Calculated properties

Q: What does DFT-PBEsol give for Mn₃Ag₅ in P2/m, no. 10?
A: The formation energy from the elements is 0.29 eV/atom.

Q: What does DFT-r2SCAN give for Ba₂Au₃Al₄As in P-4m2, no. 115?
A: The formation energy from the elements is -0.66 eV/atom.

Q: What does DFT-PBEsol give for Sr₄Hf₃O₁₀ in I4/mmm, no. 139?
A: The formation energy from the elements is -3.40 eV/atom.

Task: estimate the DFT (LDA) result for C₆Cl₄F₈N₂O₆ in P-1, no. 2 (remark: doubtful: it includes the strain energy of another functional's geometry).
Answer: formation energy from the elements -0.98 eV/atom

Q: What does SevenNet-0 (machine-learned potential) give for Ni₉ZnSn₂ in P4/mmm, no. 123?
A: The formation energy from the elements is -0.16 eV/atom.

In experiments on YTaO4 (P2/c), the formation enthalpy is -2067 kJ/mol (M' monoclinic, powder, 298 K, oxide melt solution calorimetry with literature oxide enthalpies).
Task: estimate the DFT-PBEsol result for M'-type YTaO₄.
Answer: formation energy from the elements -3.37 eV/atom

Q: What does DFT (LDA) give for Ti2PtSe6 in C2/m (remark: doubtful: it includes the strain energy of another functional's geometry)?
A: The formation energy from the elements is -0.82 eV/atom.

Task: estimate the DFT-r2SCAN result for ScSiGe in Cmcm, no. 63.
Answer: formation energy from the elements -0.43 eV/atom